{"formula": "Zn4Sn2SeS3Cl8", "sg": "P2/c", "xc": "DFT-r2SCAN", "cell volume per atom [Å^3/atom]": 26}
{"formula": "Si3As4O12", "sg": "R3c", "xc": "r2SCAN+rVV10", "cell volume per atom [Å^3/atom]": 16}
{"formula": "La5W2O12", "sg": "C2/m", "xc": "r2SCAN+U", "cell volume per atom [Å^3/atom]": 15}
{"formula": "orthorhombic BiCrO3", "xc": "r2SCAN+U", "cell volume per atom [Å^3/atom]": 12, "lab value": "BiCrO3 (C2/c): volume = 11.78 Å³/atom (7 K, diffraction)"}
{"formula": "KSn3RuF3", "sg": "Pm-3m", "xc": "r2SCAN+rVV10", "cell volume per atom [Å^3/atom]": 18}
{"formula": "Cu3In2GaO6", "sg": "P6_3/mcm", "xc": "r2SCAN+U", "cell volume per atom [Å^3/atom]": 13}
{"formula": "Au3Sn5P6", "sg": "I-43m", "xc": "r2SCAN+rVV10", "cell volume per atom [Å^3/atom]": 22}
{"formula": "Rb3ReO5", "sg": "P21/c", "xc": "r2SCAN0", "cell volume per atom [Å^3/atom]": 22}
{"formula": "Cs4Ba3Bi(CO3)4SeF3", "sg": "P-6m2", "xc": "rev-vdW-DF2", "cell volume per atom [Å^3/atom]": 20}
{"formula": "CaLa4Pb2GeBi", "sg": "C2/m", "xc": "DFT-r2SCAN", "cell volume per atom [Å^3/atom]": 33}
{"formula": "GeSe", "sg": "C2/m", "xc": "DFT-r2SCAN", "cell volume per atom [Å^3/atom]": 30, "lab value": "GeSe (Pnma): volume = 22.57 Å³/atom (diffraction)"}
{"formula": "NaSbSe2", "sg": "R-3m", "xc": "DFT-r2SCAN", "cell volume per atom [Å^3/atom]": 26}